Calculated properties

| crystal | symmetry | functional | bulk modulus B0 [GPa] | experimental value |
|---|---|---|---|---|
| Pt5P5HS5Cl2 | Cc, no. 9 | DFT-r2SCAN | 38 | - |
| MgMo2CN2 | P63/mmc | DFT-PBEsol | 293 | - |
| cesium copper sulfide (CsCuS2) | Cmcm, no. 63 | DFT-r2SCAN | 17 | - |
| Sm2Zn(SO4)2(TeO3)2 | P-1, no. 2 | DFT-r2SCAN | 47 | - |
| ScAsS | P3m1, no. 156 | DFT-r2SCAN | 27 | - |
| Pt2InAs | P-6m2 | r2SCAN+rVV10 | 154 | - |
| Sc3N2Se | P63/mmc, no. 194 | DFT-r2SCAN | 156 | - |
| Sn2Ge3PI | Fdd2, no. 43 | DFT-r2SCAN | 51 | - |
| NaLi2NiBe2Ga4As4 | R-3m, no. 166 | DFT-PBEsol | 51 | - |
| NaCl-type GaTe | - | r2SCAN+rVV10 | 57 | GaTe (C2/m): bulk modulus = 30 GPa (lattice constants under pressure) |
| MgSnSb2 | I-42d | DFT-r2SCAN | 40 | - |
| MgInGaTe2Se2 | R3m | r2SCAN+rVV10 | 30 | - |